First-principles data

We ran HISS on cubic Ti2MoAu(110) [Fm-3m, cubic] (film thickness 6.7 Å) and found that its density of states within about 0.2 eV of the Fermi level is 0.636 states/eV per atom.
We ran vdW-DF2 on hexagonal Sc8Te(10-10) [P-62m, hexagonal] (film thickness 14.5 Å) and found that its work function is 3.59 eV.
When TaMoWAl [I4/mmm] is calculated with HSE06, the calculated band gap is 0.00 eV.
When AuAlSe2 [I-42d] is calculated with r²SCAN, the hole mass (harmonic mean over directions) is 0.271 m_e.
When the (100) surface of Nb7Ru [I4/mmm] (6.9 Å film) is calculated with PET-OMat-S (machine-learned potential), the surface energy is 2.21 J/m2.
When monoclinic Rb2P2MnS6(010) [P21/c, monoclinic] (film thickness 6.1 Å) is calculated with MACE-MPA-0 (machine-learned potential), the surface energy is 0.15 J/m2.
When a neutral vacancy on the oxygen sublattice (V_O) (site 2 of 3) in monoclinic BaPtAs2O8 [C2/m, monoclinic] (36 atoms per supercell, pure elements as reference) is calculated with r²SCAN, the formation energy is 2.10 eV.
We ran PBEsol on rhombohedral Ca4Ag3Bi [R-3m, rhombohedral] and found that its volume is 25.5 Å³/atom.
When cubic Hf4NiPd7Sn4 [P-43m, cubic] is calculated with HSE06, the volume is 17.4 Å³/atom.
We ran TM on monoclinic iron(II,III) sulfide (Fe3S4) [C2/m, monoclinic] and found that its net magnetic moment is 0.54 μB/atom. Measurements on Fe3S4 (Fd-3m) find a net moment of 0.534 μB/atom (at 5 K, from the saturation magnetisation, on a powder of microcrystals).
We ran PBEsol on a (001)-oriented film of YAl (~11 Å thick, outermost Al replaced by Ga) and found that its work function is 3.40 eV.
When a substitutional tantalum impurity at the gallium site (Ta_Ga) in ZB gallium arsenide (1 in every 16 substituted) is calculated with r²SCAN, the substitution energy is 2.28 eV.